Simulation summary

According to PBEsol, TiMo (Cmmm) (remark: doubtful: it includes the strain energy of another functional's geometry) has an energy of formation of -0.09 eV/atom.

At the PET-OMat-S (machine-learned potential) level, yttrium scandium aluminum nitride (YScAlN₃) (C2/m, #12) shows an energy of formation of -1.50 eV/atom.

According to SevenNet-l3i5 (machine-learned potential), strontium calcium germanide (SrCaGe) (Pnma, #62) has an energy of formation of -0.62 eV/atom.

At the PBE level, ordered InP₀.₅Sb₀.₅ (R3m, #160) shows an energy of formation of -0.14 eV/atom.

At the PBE level, PtNiGe2 (P21/m) (remark: doubtful: it includes the strain energy of another functional's geometry) shows an energy of formation of -0.37 eV/atom.

According to PBEsol, calcium cadmium oxide (Ca₄CdO₅) (Immm, #71) has an energy of formation of -2.68 eV/atom.

At the SCAN level, Hf2NbTa2C5 (Imm2) (remark: doubtful: it includes the strain energy of another functional's geometry) shows an energy of formation of -0.84 eV/atom.

At the SevenNet-0 (machine-learned potential) level, ordered Zr₀.₅Ti₀.₅O₂ (P2/c, #13) shows an energy of formation of -3.20 eV/atom. Experiment gives ZrTiO4 (alloy, Pbcn) a formation enthalpy of -2024 kJ/mol (298 K, oxide-melt solution calorimetry).